Simulation summary

We ran vdW-DF-cx on high-temperature hexagonal Al₂BaO₄ and found that its computed smallest direct gap is 4.300 eV. In experiments on Al2BaO4 (P63), the optical gap is 6.5 eV (roughly, at 10 K, by ultraviolet excitation spectroscopy, on a powder).